With DFT (PBEsol), we obtain for Ge2BiSb3Te8 in Pm, No. 6 a lattice constant a of 7.339 Å, a lattice constant b of 4.269 Å, a lattice constant c of 13.39 Å, a density of 7.011 g/cm³, a mean distance to the nearest neighbour of 2.941 Å and a β of the conventional cell of 100.7 °.
Calculations on AuNbCSn in P3m1, No. 156 (0.5 GPa) with DFT (PBE) yield a lattice constant a of 3.637 Å, a lattice constant c of 6.913 Å, a density of 8.820 g/cm³ and a mean distance to the nearest neighbour of 2.185 Å.
With DFT (r2SCAN), we obtain for MgHgS2 in R3m (-1.5% biaxial strain in the (0001) plane) a lattice constant a of 4.046 Å, a lattice constant c of 20.22 Å, a density of 5.022 g/cm³, a mean distance to the nearest neighbour of 2.469 Å, a shortest distance from Hg to its first shell of neighbours of 2.546 Å and a longest distance from Hg to its first shell of neighbours of 2.546 Å.
Calculations on In2GaAs2Sb in P-3m1 (-0.8% biaxial strain in the (0001) plane) with DFT (PBE) yield a lattice constant a of 3.965 Å, a lattice constant c of 10.52 Å, a density of 6.618 g/cm³, a mean distance to the nearest neighbour of 2.827 Å, a shortest distance from Ga to its first shell of neighbours of 2.733 Å and a longest distance from Ga to its first shell of neighbours of 2.733 Å.
Calculations on fluorite-type cobalt disilicide (-2% strain applied along the [111] axis) with DFT (PBEsol) yield a lattice constant a of 5.298 Å, a density of 5.144 g/cm³, a mean distance to the nearest neighbour of 2.277 Å, a shortest distance from Si to its first shell of neighbours of 2.277 Å, a longest distance from Si to its first shell of neighbours of 2.300 Å and a mean transverse strain of 0.558 %. When unstrained CoSi2 (cubic, Fm-3m) is measured, the density is 4.95 g/cm³. When unstrained CoSi2 (fluorite type, Fm-3m) is measured, a = 5.376 Å.
With DFT (PBE), we obtain for wurtzite gallium mononitride (+1.5% biaxial strain parallel to (11-20)) a lattice constant a of 3.247 Å, a lattice constant c of 5.320 Å, a density of 5.793 g/cm³, a mean distance to the nearest neighbour of 1.976 Å, a shortest distance from Ga to its first shell of neighbours of 1.976 Å and a longest distance from Ga to its first shell of neighbours of 1.996 Å. Experimentally, unstrained GaN (hexagonal, P63mc) has a density of 6.1 g/cm³ (293 K). Experimentally, unstrained GaN (wurtzite, P63mc) has a = 3.19, c = 5.19 Å (300 K).
Calculations on Mg2GeO4 in P-3m1 (-0.8% uniaxial strain along [11-20]) with DFT (r2SCAN) yield a lattice constant a of 5.983 Å, a lattice constant c of 4.945 Å, a density of 4.035 g/cm³, a mean distance to the nearest neighbour of 1.847 Å, a shortest distance from O to its first shell of neighbours of 1.736 Å and a longest distance from O to its first shell of neighbours of 1.782 Å. Experimentally, unstrained Mg2GeO4 (orthorhombic, Pnma) has a density of 4.02 g/cm³.
Calculations on chalcopyrite AgAlSe2 in I-42d (at 1.5 GPa) with DFT (PBE) yield a lattice constant a of 5.982 Å, a lattice constant c of 11.00 Å, a density of 4.940 g/cm³, a mean distance to the nearest neighbour of 2.468 Å, a shortest distance from Al to its first shell of neighbours of 2.407 Å and a longest distance from Al to its first shell of neighbours of 2.407 Å. When AgAlSe2 (I-42d) at ambient pressure is measured, a = 5.968 Å. When AgAlSe2 (chalcopyrite, I-42d) at ambient pressure is measured, the density is 5.07 g/cm³ (X-ray).
Calculations on Sn2Ga8CoPr3 in Pmmm, No. 47 with DFT (PBE) yield a lattice constant a of 4.334 Å, a lattice constant b of 4.418 Å and a lattice constant c of 15.82 Å.
Calculations on CrAg4F7 in F-43m, No. 216 with PBE+U yield a lattice constant a of 9.661 Å.
Calculations on cadmium metagermanate in R-3c, No. 167 (-2% biaxial strain parallel to (0001)) with DFT (PBEsol) yield a lattice constant a of 5.173 Å, a lattice constant c of 13.12 Å, a density of 7.637 g/cm³, a mean distance to the nearest neighbour of 1.951 Å, a shortest distance from O to its first shell of neighbours of 1.900 Å and a longest distance from O to its first shell of neighbours of 1.900 Å. As measured, unstrained CdGeO3 (diopside type, C2/c) has a density of 5.7 g/cm³ (direct density measurement).
With rVV10, we obtain for Al2NCl in P3m1, No. 156 a lattice constant a of 3.167 Å, a lattice constant c of 34.45 Å, a density of 2.296 g/cm³, a mean distance to the nearest neighbour of 2.178 Å, a shortest distance from Cl to its first shell of neighbours of 2.523 Å and a longest distance from Cl to its first shell of neighbours of 2.534 Å.
Calculations on Ge2SiN4 in P2_1/m, No. 11 (+3% strain applied along the [001] axis) with DFT (PBE) yield a lattice constant a of 7.927 Å, a lattice constant b of 3.039 Å, a lattice constant c of 8.215 Å, a density of 4.479 g/cm³, a mean distance to the nearest neighbour of 1.795 Å and a shortest distance from Ge to its first shell of neighbours of 1.841 Å.
With DFT (r2SCAN), we obtain for Ca2KRbF6 in Fm-3m, No. 225 a lattice constant a of 8.887 Å, a density of 3.016 g/cm³ and a mean distance to the nearest neighbour of 2.406 Å.
Calculations on Pb4S3Se in R-3m, No. 166 (-1.6% strain applied along the [0001] axis) with DFT (PBE) yield a lattice constant a of 4.308 Å, a lattice constant c of 41.32 Å, a density of 7.532 g/cm³, a mean distance to the nearest neighbour of 3.015 Å, a shortest distance from S to its first shell of neighbours of 3.004 Å and a longest distance from S to its first shell of neighbours of 3.007 Å.
With DFT (PBEsol), we obtain for Ga2InSc2N5 in Immm, No. 71 (6 GPa) a lattice constant a of 3.112 Å, a lattice constant b of 4.429 Å, a lattice constant c of 15.36 Å, a density of 6.501 g/cm³, a mean distance to the nearest neighbour of 2.142 Å and a mean distance from the Ga site to its 6 nearest neighbours of 2.183 Å.
With PBE+D3(BJ), we obtain for Sn2S3Se in P3m1 a lattice constant a of 3.713 Å, a lattice constant c of 23.48 Å, a density of 4.888 g/cm³, a mean distance to the nearest neighbour of 2.614 Å, a shortest distance from Se to its first shell of neighbours of 2.692 Å and a longest distance from Se to its first shell of neighbours of 2.694 Å.
Calculations on EuAu2CdGe in P4/nmm with PBE+U yield a lattice constant a of 6.457 Å and a lattice constant c of 5.655 Å.
Calculations on NbTi3O8 in Immm (-0.5% biaxial strain in the (001) plane) with DFT (PBEsol) yield a lattice constant a of 5.899 Å, a lattice constant b of 6.526 Å, a lattice constant c of 6.621 Å, a density of 4.749 g/cm³, a mean distance to the nearest neighbour of 1.959 Å and a shortest distance from Ti to its first shell of neighbours of 1.937 Å.
Calculations on Fe4CoMnO8 in F-43m, No. 216 with PBE+U yield a lattice constant a of 8.571 Å.
Calculations on LuTiO3 in P3m1, No. 156 (5 GPa) with DFT (PBE) yield a lattice constant a of 3.412 Å, a lattice constant c of 5.539 Å, a density of 8.054 g/cm³, a mean distance to the nearest neighbour of 2.100 Å and a mean distance from the Lu site to its 7 nearest neighbours of 2.264 Å.
Calculations on Ta3Nb2VN6 in P3 with DFT (r2SCAN) yield a lattice constant a of 5.171 Å, a lattice constant c of 5.730 Å, a density of 10.81 g/cm³, a mean distance to the nearest neighbour of 2.068 Å, a shortest distance from Nb to its first shell of neighbours of 2.042 Å and a longest distance from Nb to its first shell of neighbours of 2.152 Å.
With DFT (PBE), we obtain for Mg3ZnO4 in P3m1 a lattice constant a of 3.278 Å, a lattice constant c of 10.53 Å, a density of 3.428 g/cm³, a mean distance to the nearest neighbour of 1.993 Å and a shortest distance from Zn to another atom of 2.008 Å.
With DFT (PBEsol), we obtain for TaAlN2O in C2/m, No. 12 (+1.6% biaxial strain parallel to (001)) a lattice constant a of 7.720 Å, a lattice constant b of 8.018 Å, a lattice constant c of 5.056 Å, a density of 6.938 g/cm³, a mean distance to the nearest neighbour of 1.928 Å and a shortest distance from O to its first shell of neighbours of 1.987 Å.